Simulation summary

Calculations on Al4SbAs3 in #156 with PET-MAD-S 1.6 (machine-learned potential) yield a stiffness matrix element C44 of 29.72 GPa, a maximum zone-centre vibrational frequency of the computational cell of 373.4 cm⁻¹, a Poisson's ratio (Voigt–Reuss–Hill average) of 0.265, a Vickers hardness predicted by an empirical model of 5.348 GPa, a longitudinal wave speed c_L in a polycrystal of 5.365 km/s and a v_t (polycrystal) of 3.034 km/s. With optB88-vdW, we obtain for WS2 in P63/mmc a volume per atom of 18 Å³/atom. In experiments on it, the volume is 17.68 Å³/atom (diffraction).